fcc Ca (Fm-3m) / PBE0 / ΘD 256 K; vs experiment: Debye temperature = 230 K (fcc)
defect chalcopyrite HgIn2Te4, r2SCAN+rVV10 optimized structure / r2SCANh / calculated smallest direct gap 1.43 eV; vs experiment: band gap = 0.86 eV
cadmium antimonide (Pbca, orthorhombic) / MS2 / a 6.438 Å / length of lattice vector b 8.253 Å / length of lattice vector c 8.581 Å; vs experiment: a = 6.47 Å (300 K, on the paper's own axes)
sodium magnesium fluoride (Pnma, orthorhombic) / PBE+D3 / calculated band gap 6.96 eV
CsCdInTe3 (C2/c, monoclinic) / vdW-DF3-opt2 / mean atomic volume 40.2 Å³/atom; vs experiment: volume = 39.58 Å³/atom (293 K, diffraction)
Ba6Ge25 (P4132) / DFT-r2SCAN / a 14.646 Å; vs experiment: a = 14.563 Å (298 K, XRD)
1T-vanadium diselenide (P-3m1, trigonal) / DFT-r2SCAN / crystal cohesive energy 4.08 eV per atom
Ba2BiInSe5 (Cmc21, orthorhombic), r2SCAN+rVV10 optimized structure / r2SCANh / calculated smallest direct gap 2.19 eV
Na2Be4(B2O5)(BO3)2 (P1, triclinic), structure relaxed at the r²SCAN level / G0W0 from HSE06 / calculated smallest direct gap 9.02 eV
K2Mn(SO4)2·2H2O (P-1, triclinic) / r2SCAN+D3 (remark: D3 may have made this false) / formation energy from the elements -1.68 eV per atom; vs experiment: K2Mn(SO4)2(H2O)2 (phase not stated): formation enthalpy = -743.7 kcal/mol (298 K)
cubic silicon pyrophosphate (Pa-3, cubic) / optB86b-vdW (remark: without LO-TO splitting) / highest optical phonon frequency at Γ 1315 cm⁻¹; vs experiment: highest zone-centre phonon = 1234 cm⁻¹ (cubic, polycrystal, Ag mode, Raman spectroscopy)
orthorhombic LuFeO3 / revPBE+D3 / Fe spin moment 3.54 Bohr magnetons; vs experiment: LuFeO3 (P63cm): ordered moment = 2.84 μB (for Fe, 6 K, neutron diffraction)
MgZn2-type ScFe2 / DFT (LDA) / formation energy from the elements -0.24 eV per atom
chalcopyrite copper gallium telluride / r2SCAN0 / mean atomic volume 27.2 Å³/atom
Nb3Se5Cl7 (P21/m), on the r2SCAN+rVV10 structure / B3LYP (remark: it relaxed far from the starting structure) / calculated band gap 2.40 eV; vs experiment: band gap = 1.49 eV (monoclinic, 300 K)
rhodium triantimonide (Im-3, cubic) / AM05 / elastic modulus C33 192 GPa / elastic modulus C44 49.0 GPa / elastic modulus C66 49.0 GPa
CrB-type NbB (Cmcm) / HSEsol / a 3.263 Å / length of lattice vector b 8.660 Å / length of lattice vector c 3.146 Å; vs experiment: a = 3.298, b = 8.724, c = 3.166 Å (diffraction, on the paper's own axes)
Nb4AlC3 MAX phase / r2SCAN+D3 / bulk modulus B0 233 GPa
brucite magnesium hydroxide / RPBE (remark: it relaxed far from the starting structure) / calculated band gap 3.43 eV
copper thiophosphate (Pmn21, orthorhombic) / r2SCAN+rVV10 / formation energy from the elements -0.38 eV per atom
cesium lithium sulfate (Pnma, orthorhombic) / vdW-DF2 / mean atomic volume 16.9 Å³/atom; vs experiment: volume = 16.25 Å³/atom (diffraction)
V4O7 (P-1) / r2SCAN+D4 / magnetic moment 0.55 μ_B/atom
rhombohedral KIO3 (R3m) / HSEsol / a 6.204 Å / length of lattice vector c 7.730 Å
thiospinel CuRh2S4 / DFT-r2SCAN / formation energy from the elements -0.58 eV per atom